Simulation summary

compound  symmetry  case  measured  method  remark  result
HfN3TiZr  I4mm  -  -  DFT-PBE  -  E_form -1.73 eV/atom
β-brass (CuZn)  -  (110) surface plane, d_slab = 6.3 Å  -  DFT (LDA)  -  work function Φ 4.82 eV
1T-Se2Ta  -  with -3% equibiaxial strain applied parallel to (0001)  -  optB88-vdW  -  density of electronic states g(E) within roughly 0.4 eV on either side of the Fermi level 0.459 states/eV per atom
MnP-type GeNi(010) surface  -  d_slab = 3.5 Å  -  DFT-r2SCAN  -  density of electronic states g(E) within roughly 0.4 eV on either side of the Fermi level 0.633 states/eV per atom
ordered Sc0.5In0.125Al0.375N  C2/m  neutral H in an interstitial position, supercell size: 48 atoms, reference: pure elements  -  DFT-r2SCAN  -  energy of formation 1.78 eV
MnP2S5SeSn  -  2D form  -  DFT (LDA)  -  mean nearest-neighbour distance 2.179 Å; thickness between the outermost atoms 3.402 Å; unit cell dimension a 6.219 Å; b-axis lattice constant 6.257 Å; average S nearest-neighbor distance 2.036 Å; average Se nearest-neighbor distance 2.203 Å
BiCsO3  Pm-3m  -  -  PBE+D3(BJ)  -  volume 17.4 A^3/atom
ordered Mg0.5Zn0.5O(010) surface  C2/m  d_slab = 4.5 Å  -  PET-OMAD-S (machine-learned potential)  -  specific surface energy 2.01 J/m^2
ordered Sc0.4In0.4Al0.2N(010) surface  Imm2  d_slab = 9.1 Å  -  DFT-PBEsol  -  specific surface energy 1.00 J/m^2
face-centered cubic Zr  -  -  Zr (Im-3m): volume = 23.72 Å³/atom (diffraction)  PET-MAD-S 1.6 (machine-learned potential)  -  volume 23.6 A^3/atom
Hf2S4Se2Zr  C2/m  neutral native Zr interstitial, supercell size: 27 atoms, reference: pure elements  -  r2SCAN+D3(BJ)  -  energy of formation -1.56 eV
Ag3Au3Sn2  P-6m2  neutral Ag-on-Sn antisite (site 2 of 2), 24-atom host supercell  -  DFT-PBE  doubtful  density of electronic states g(E) within roughly 0.4 eV on either side of the Fermi level 0.269 states/eV per atom
ordered GeS0.25Te0.75  Cm  Ga substitutional on Ge (site 1 of 3), dopant: Ga, 6.25%  -  RPBE  -  calculated energy separation between the highest filled and lowest empty states 0.000 eV
Hf3ZrC4  Pmmm  Sc substituting for Zr, 1 in 4  -  DFT-PBE  -  density of electronic states g(E) within roughly 0.4 eV on either side of the Fermi level 0.157 states/eV per atom
ordered ZnSe0.75S0.25  P-43m  -  -  rSCAN  -  volume 21.7 A^3/atom
GaLiO2(001) surface  I4_1/amd  d_slab = 4.3 Å  -  DFT (LDA)  -  electron affinity χ 5.24 eV
AlGaSb2  P3m1  -  -  DFT (LDA)  doubtful: it includes the strain energy of another functional's geometry  energy relative to the composition-weighted average of AlSb and GaSb in their P63mc forms 2.904 meV atom⁻¹
ordered In0.25Ga0.25Al0.5N  Cm  -  -  DFT-HSE06  -  calculated largest eigenvalue gap in the neighborhood of the Fermi level 2.984 eV; calculated energy separation between the highest filled and lowest empty states 2.984 eV
GeSiW  Pmmn  -  -  PET-OMat-S (machine-learned potential)  without LO-TO splitting  ω_max(Γ) 402 cm^-1
CuHf2Pt(110) surface  P4/mmm  d_slab = 9.4 Å  -  DFT-r2SCAN  -  specific surface energy 1.73 J/m^2
CdI2-type HfS2  -  P substitutional on S, 1 of 18 replaced  undoped HfS2 (1T layered, P-3m1): band gap = 2.0 eV  rev-vdW-DF2  -  calculated largest eigenvalue gap in the neighborhood of the Fermi level 0.577 eV; calculated energy separation between the highest filled and lowest empty states 0.000 eV
Ge2Si3  R3m  neutral Si-on-Ge antisite (next to 4 Ge), 40-atom cell, Si-rich  -  DFT-PBE  -  energy of formation 0.07 eV
CSSc2(11-20) surface  P3m1  d_slab = 5.6 Å  -  r2SCAN+rVV10  -  electron affinity χ 2.34 eV
AlO3Sc(11-20) surface  R3c  d_slab = 5.1 Å  -  DFT-PBEsol  -  electron affinity χ 2.82 eV
BiSbSr4  I4mm  -  -  SevenNet-0 (machine-learned potential)  -  elastic stiffness coefficient c44 8.81 GPa; highest Γ-point phonon frequency of the simulation cell 109.9 cm^-1
MoSSe  P-3m1  2D form, 3-layer stack  -  PBE0@PBE  doubtful  ionisation energy 5.88 eV
N2VW(11-20) surface  P-6m2  d_slab = 7.1 Å  -  DFT-PBE  -  density of electronic states g(E) within roughly 0.2 eV on either side of the Fermi level 0.524 states/eV per atom
Al2BiLuO6  R3  -  -  revPBE  -  hole effective mass (harmonic mean over directions) 1.617 mₑ
C2SiTi  P6_3mc  neutral Si-on-C antisite (next to 3 Si and 1 Ti), supercell size: 32 atoms, reference: pure elements  -  PET-MAD-S 1.6 (machine-learned potential)  -  energy of formation 2.71 eV
rutile VO2  P42/mnm  (001) surface, 7.0 Å film  -  PBE+U  -  largest local spin magnetic moment μ_spin 1.229 Bohr magnetons
wolframite-type O4ScTa(001) surface  -  d_slab = 7.6 Å  -  DFT-PBEsol  -  specific surface energy 1.62 J/m^2
CuS  P4_2/mmc  Ag substitutional on Cu, 1 of 16 replaced  -  DFT (LDA)  -  density of electronic states g(E) within roughly 0.4 eV on either side of the Fermi level 0.373 states/eV per atom